Computed values

We ran PW91 on Na₃CuI₄ [No. 215] and found that its V/N is 39.4 Å³ per atom.

As measured, SiC (3C, F-43m) has a smallest direct gap of 6.0 eV (298 K). We ran r2SCAN meta-GGA on SiC [No. 156] and found that its computed E_g (direct) is 3.301 eV.

We ran HSE06 hybrid DFT on Ag₆SiMoO₈ [No. 146] and found that its computed E_g (direct) is 2.233 eV.

When InGaN₂ [No. 115] ([001] axis strained uniaxially by +3%) is calculated with DFT (PBEsol), the average transverse strain is -1.096 %.

We ran DFT (PBEsol) on K2MgCrF6 [I4/mmm] (at 5 GPa) and found that its computed band gap is 0.74 eV.

When NiAuCuAl [No. 216] is calculated with PET-OMat-S (machine-learned potential), the lowest zone-center optical phonon frequency (negative if imaginary) is 127.5 cm^-1.

We ran DFT (PBEsol) on HfCo₃B₂ [No. 191] (remark: doubtful) and found that its density of states N(E) averaged over approximately E_F ± 0.2 eV is 0.401 states/eV per atom.

When a 2D sheet of GeTe (biaxial in-plane strain ε = +0.5%) is calculated with DFT (PBEsol), the E_strain is 0.319 meV/atom and the average in-plane stress σ_2D (+ tensile, − compressive) is 0.329 N/m.

We ran DFT-LDA on Sn₂Ge₃C₃ [No. 6] (remark: doubtful: it relaxed to a cell whose proportions differ from the given one's by over 8%) and found that its formation energy is 0.76 eV atom⁻¹.

When Fe₂CoPdB₂ [No. 8] is calculated with WC, the density of states N(E) averaged over approximately E_F ± 0.2 eV is 0.793 states/eV per atom, the spin polarization around the Fermi energy is -46.73 % and the maximum site-projected spin moment is 2.334 Bohr magnetons.

We ran SCAN on MgCr₂O₄ [No. 227] (remark: not the ground state) and found that its net magnetic moment μ is 0.86 μB/atom.

We ran PBEsol+D3(BJ) on ScGaO3 [R32] (at 8 GPa) and found that its m_e* is 0.50 m_0.

When Na₂SiO₃ [No. 36] ((010) plane strained biaxially by -1.2%) is calculated with revPBE, the m_e* is 0.48 m_0.

When CoNi₂Cu [No. 99] is calculated with DFT-LDA, the density of states N(E) averaged over approximately E_F ± 0.2 eV is 1.139 states/eV per atom, the mean magnitude of the group velocity on the Fermi surface is 2.496 10⁵ m/s, the spin polarization around the Fermi energy is -61.67 % and the maximum site-projected spin moment is 1.644 Bohr magnetons.

When Hf₂Ti₂TaN₅ [No. 44] is calculated with DFT (PBEsol), the density of states N(E) averaged over approximately E_F ± 0.2 eV is 0.411 states/eV per atom.

We ran r²SCAN0 on Ga₃PAs₂ [No. 119] and found that its computed E_g (direct) is 2.290 eV.

We ran DFT (PBEsol) on Sc₃AlN₄ [No. 215] (uniaxially strained by +1.5% along [110], zero transverse strain) (remark: without LO-TO splitting) and found that its highest optical phonon frequency at Γ is 617 cm^-1.

We ran DFT-LDA on BaSrHf₂O₆ [No. 123] (remark: doubtful) and found that its average nearest-neighbor distance ⟨d_NN⟩ is 2.210 Å and its c-axis lattice parameter is 8.196 Å.

We ran SevenNet-l3i5 (machine-learned potential) on BiAl₃O₆ [No. 6] and found that its formation energy is -2.40 eV atom⁻¹.

We ran PBE+D3(BJ) on Sn2Ge2S7Se [P3m1] (at 2 GPa) and found that its relative volume change is -5.287 %.

We ran PET-OMat-S (machine-learned potential) on rutile TiO2 [P42/mnm] (+2.4% biaxial strain in the (001) plane) and found that its E_strain is 12.33 meV/atom and its average in-plane stress (σ_xx + σ_yy)/2 (tensile > 0) is 7.359 GPa.

When Mg₃GeO₄ [No. 8] is calculated with rev-vdW-DF2 (remark: doubtful), the harmonic average of the effective mass of holes over crystal directions is 2.227 m_0.

Measurements on unstrained Al4C3 (R-3m) find a volume of 11.42 Å³/atom (diffraction). When rhombohedral Al₄C₃ [No. 166] ([0001] axis strained uniaxially by -2%) is calculated with PET-OMAD-S (machine-learned potential), the V/N is 11.3 Å³ per atom.

We ran MACE-MPA-0 (machine-learned potential) on IrWO₅ [No. 38] (remark: without LO-TO splitting) and found that its highest optical phonon frequency at Γ is 805 cm^-1.